First-principles data

We ran DFT (LDA) on an atomically thin sheet of Al2SeS and found that its conduction band minimum below the vacuum level is 4.11 eV.

When SnSi5C6 (R3) (-1.6% biaxial strain in the (0001) plane) is calculated with DFT-PBEsol, the atomic volume is 10.9 A^3/atom.

We ran HSE06@PBE on GaYN2 (P3m1, no. 156) and found that its calculated VBM–CBM gap is 1.84 eV.

We ran rigid-ion Morse (force field) on cubic strontium titanate (Pm-3m, no. 221) (+2.25% shear strain between [110] and [001]) and found that its softest optical mode frequency at q = 0 (negative if unstable) is 161.1 1/cm.

When TaNbC (P3m1, no. 156) (+3% uniaxial strain along [0001], other dimensions held) is calculated with DFT-PBE, the electronic DOS in a window of about ±0.4 eV centered on the Fermi energy is 0.370 states/eV per atom, the energy difference ΔE with respect to the unstrained lattice is 16.68 meV per atom and the uniaxial stress (+ tensile, − compressive) is 12.43 GPa.

We ran DFT-PBE on Nb4CN3 (Pmm2, no. 25) and found that its electronic DOS in a window of about ±0.4 eV centered on the Fermi energy is 0.351 states/eV per atom.

We ran DFT-PBE on 2H-silicon carbide (P63mc, no. 186) (started as wurtzite) and found that its energy relative to the P3m1 phase is 3.67 meV per atom.

We ran DFT-PBEsol on LaInScAlO6 (I-4, no. 82) and found that its calculated E_g (direct) is 1.890 eV.

When h-boron nitride (+1.2% biaxial strain in the (0001) plane) is calculated with rev-vdW-DF2 (remark: doubtful), the harmonic mean of the directional hole effective masses is 0.956 m_e.

When A-type yttrium oxide is calculated with DFT-PBEsol (remark: without LO-TO splitting), the top zone-centre optical mode is 504 1/cm. In experiments on Y2O3 (Ia-3), the highest zone-centre phonon is 592 cm⁻¹ (powder, Raman).

We ran DFT-PBE on nickel (Fm-3m, no. 225) and found that its electronic DOS in a window of about ±0.2 eV centered on the Fermi energy is 1.608 states/eV per atom, its mean Fermi speed is 2.912 10⁵ m/s, its spin polarisation of the electronic states near the Fermi level is -78.73 % and its largest single-site spin moment (m_max) is 0.626 Bohr magnetons. As measured, Ni (Fm-3m) has an ordered moment of 0.62 μB (for Ni, neutron scattering).

When Mn2Rh3Au3 (P-4m2, no. 115) is calculated with DFT-PBEsol, the atomic volume is 14.7 A^3/atom.

We ran DFT-PBE on VMoS5 (I4mm, no. 107) and found that its formation enthalpy is -0.24 eV atom⁻¹.

We ran MACE-MPA-0 (machine-learned potential) on Cu4ICl3 (P-43m) (-1% biaxial strain in the (111) plane) and found that its atomic volume is 21.8 A^3/atom.

We ran LDA (VWN) on MnZn13 (C2/m) and found that its calculated VBM–CBM gap is 0.00 eV.

We ran DFT-PBE on ScGaN2 (P3m1, no. 156) and found that its bulk modulus B_0 is 146 GPa.